DFT results

gamma-GaSe, (0001)-plane biaxial strain: -2% by optB88-vdW -> elastic strain energy 6.460 meV per atom, mean biaxial stress (tension positive) -2.132 GPa
ordered Ba0.5Sr0.5ZrO3 (#121) by DFT-PBE -> calculated Eg 3.60 eV
In7P2As5 (R3m) by GFN1-xTB (tight binding) -> cell volume per atom 27.6 Å3/atom
VCuCl2F (#12) by optB88-vdW+U -> max. atomic spin moment ms 2.668 Bohr magnetons
CuZn3O4 (#6) by DFT (LDA) -> density of states within about 0.2 eV of the Fermi energy 0.546 states/eV per atom
CoNi3 (#166) by PET-OMat-S (machine-learned potential) -> E_f 0.00 eV atom⁻¹
Sr2PbSnO6 (#225) by DFT (LDA) -> E_f -2.29 eV atom⁻¹
InBPSb (#160), at 3 GPa by DFT-r2SCAN -> cell volume per atom 21.1 Å3/atom
W2Se3Te (P3m1), at 4 GPa by DFT (LDA) -> calculated Eg 0.58 eV
MnMoGe2 (#4) by DFT (LDA) (remark: doubtful: it includes the strain energy of another functional's geometry) -> E_f -0.08 eV atom⁻¹
ZrPtS4 (#10) by optB88-vdW -> calculated Eg 0.58 eV
Mg2CdCu3O6 (R32) by MACE-MPA-0 (machine-learned potential) -> cell volume per atom 11.9 Å3/atom
bct Sn (#139) by RPBE (remark: doubtful: it includes the strain energy of another functional's geometry) -> energy relative to the β-Sn phase 43.37 meV per atom
Ni9Tl5B4 (#191) by DFT-PBE -> calculated Eg sampled on the k-grid (possibly larger than the full-zone gap, set to 0 when less than 0.1 eV) 0.00 eV
GeSi2N4 (#6), (100)-plane biaxial strain: -2% by GFN1-xTB (tight binding) -> directionally averaged hole effective mass (harmonic mean) 1.982 m_0, elastic strain energy 9.361 meV per atom, mean biaxial stress (tension positive) -6.416 GPa
NbHf3O8 (#10) by DFT-r2SCAN -> shortest Hf nearest-neighbour distance 2.064 Å, longest Hf bond length in the first coordination shell 2.089 Å
BiSbSTe2 (R3m) by DFT-PBEsol -> E_f 0.00 eV atom⁻¹
BiI3, ultrathin sheet by SCAN -> IP 6.86 eV
TaNb2WO8 (#2) by DFT-r2SCAN -> cell parameter a 4.952 Å, b 5.655 Å, lattice parameter c 5.703 Å, mass density 8.115 g/cm^3, mean nearest-neighbor separation 1.994 Å, shortest O nearest-neighbour distance 1.962 Å
Pb2BiNbO6 (#25), at 2 GPa by HSE06@PBE -> calculated smallest valence-to-conduction band gap at the same k-point 2.327 eV
ordered Cd0.5Zn0.5S0.5Se0.5 (#156) by RPBE (remark: without LO-TO splitting) -> highest optical phonon frequency at Γ 268 cm⁻¹
Bi2RuAlO6 (#87) by HSE03 -> magnetization M 0.11 μB per atom
ordered Mg0.625Zn0.375S0.5Se0.5 (#8) by HSE06+D3(BJ) -> calculated smallest valence-to-conduction band gap at the same k-point 3.038 eV
ordered W0.5Mo0.5S0.25Se1.75 (#6) by HSE06@PBE -> calculated Eg 1.34 eV
ordered NbS1.5Se0.5 (#156), at 1.5 GPa by PBE+D3(BJ) -> density of states within about 0.2 eV of the Fermi energy 0.872 states/eV per atom
TiPtS4 (#10) by LDA (VWN) -> calculated smallest valence-to-conduction band gap at the same k-point 0.279 eV
HfTiNbN3 (P-3m1), P-3m1 order with 33% unlike pairs by DFT-r2SCAN -> mass density 9.417 g/cm^3, mean nearest-neighbor separation 2.183 Å, cell parameter a 3.103 Å, lattice parameter c 15.28 Å
YAlO3 (R-3c) by LAK -> electron effective mass m* 1.03 m_0
Al6PAs5 (#156) by MACE-MPA-0 (machine-learned potential) -> elastic constant C44 30.14 GPa
β-tridymite SiO2 (#194) by DFT (LDA) -> cell volume per atom 16.9 Å3/atom [measured: volume = 15.23 Å³/atom (diffraction)]
rock-salt InN (#225) by DFT (LDA) -> calculated smallest valence-to-conduction band gap at the same k-point 1.251 eV [measured: InN (wurtzite, P63mc): band gap = 0.7 eV (298 K, approximate)]
Rb2MnSe2 (Ibam), +1.8% shear strain between [010] and [100] by DFT-PBE -> mean nearest-neighbor separation 2.948 Å, shortest Rb nearest-neighbour distance 3.501 Å, longest Rb bond length in the first coordination shell 4.154 Å